With HSE06@PBE, we obtain for the (10-10) surface of BaCl2 (space group P-62m) (6.9 Å film) a VBM depth below vacuum of 8.54 eV.
Calculations on Hf3Se5S (space group P31m) with revPBE yield a CBM effective mass of 0.44 m_0.
With DFT-PBEsol, we obtain for the HfPtSi2 (0 1 0) surface (space group Pmc21) (slab thickness = 6.8 Å) an electron work function of 3.43 eV.
Calculations on the (001) surface of YNbO4 (space group P2/c) (10.5 Å film) with DFT-PBEsol yield an electron affinity (EA) of 3.72 eV.
Calculations on AlGa2As3 (space group P3m1) with DFT-PBEsol yield a mean atomic volume of 23.0 A^3/atom.
Calculations on the InAlN2 (1 0 0) surface (space group Pna21) (slab thickness = 11.4 Å) with DFT-PBEsol yield a VBM depth below vacuum of 5.35 eV.
With revPBE+D3(BJ), we obtain for the Rb3Bi (0001) surface (space group P63/mmc) (slab thickness = 5.8 Å) (remark: doubtful: it includes the strain energy of another functional's geometry) a surface formation energy of 0.24 J/m2.
With PET-MAD-S 1.6 (machine-learned potential), we obtain for Ta3Nb2C5 (space group Immm) an E_form of -0.72 eV/atom.
Calculations on SnPb3S4 (space group Pm-3m) with MS2 yield a calculated electronic band gap of 0.00 eV.
Calculations on a Sb_Mo center (site 2 of 2) in WMoS2Se2 (space group Pm) (1 out of 4) with HSE03 yield a maximum local spin moment of 0.273 μB.
With PBE+rVV10L, we obtain for the (001) surface of rock-salt TlBr (space group Fm-3m) (6.8 Å film) a calculated minimum direct energy gap of 2.983 eV. Measurements on bulk TlBr (Pm-3m) find a smallest direct gap of 3.05 eV (optical).
Calculations on the TiO2 (10-11) surface (space group P6222) (slab thickness = 7.8 Å) with DFT-r2SCAN yield an electron affinity (EA) of 4.40 eV. In the lab, TiO2 (phase not stated) shows an electron affinity of 4.2 eV (approximate, solar cell photoanode).
Calculations on GeSiO4 (space group P21/c) with PBE+D3 yield a calculated electronic band gap of 2.54 eV.
With DFT-r2SCAN, we obtain for the Mg2CdZnO4 (11-20) surface (space group P3m1) (slab thickness = 5.0 Å) a VBM depth below vacuum of 5.77 eV.
With revPBE+D3(BJ), we obtain for KAuS (space group Cmcm) a calculated maximum bandgap in the neighbourhood of the Fermi energy of 2.204 eV and a calculated gap between the highest occupied and lowest unoccupied levels of 2.204 eV.
Calculations on Ag substituting for Au in Au (space group Cmcm) (under +0.8% of biaxial strain in the (11-20) plane, 12.5% Ag) with DFT-PBE (remark: doubtful) yield an electronic DOS in a window of about ±0.4 eV centered on the Fermi energy of 0.296 states/eV per atom.
With DFT-r2SCAN, we obtain for GaYO3 (space group R-3c) an E_form of -2.95 eV/atom.
With HSEsol, we obtain for ScGaYAlN4 (space group Pm) a calculated electronic band gap of 2.93 eV.
With vdW-DF-cx, we obtain for the β-Si3N4 (0001) surface (slab thickness = 7.3 Å) (remark: doubtful: it includes the strain energy of another functional's geometry) a surface formation energy of 3.16 J/m2. Measurements on Si3N4 (phase not stated) find a mean surface energy of 1.8 J/m² (clean powder).
With PBE+U, we obtain for ZrTiO4 (space group P21) a calculated electronic band gap of 2.63 eV. As measured, ZrTiO4 (alloy, Pbcn) has a band gap of 3.65 eV (diffuse reflectance at room temperature).
With HSE06@PBE, we obtain for SnS2 (space group Fd-3m) a calculated electronic band gap of 1.93 eV. In experiments on SnS2 (P-3m1), the band gap is 2.34 eV (indirect absorption edge at 5-300 K).
Calculations on Pb2BiSb3O6S6 (space group P1) with DFT-r2SCAN (remark: doubtful) yield a CBM effective mass of 0.83 m_0.
With DFT-r2SCAN, we obtain for SnPbAl4O8 (space group Pm) an E_form of -2.70 eV/atom.
With DFT-PBEsol, we obtain for Al4Sb3P (space group P-42m) (-1% biaxial strain in the (001) plane) a calculated maximum bandgap in the neighbourhood of the Fermi energy of 0.772 eV and a calculated gap between the highest occupied and lowest unoccupied levels of 0.772 eV.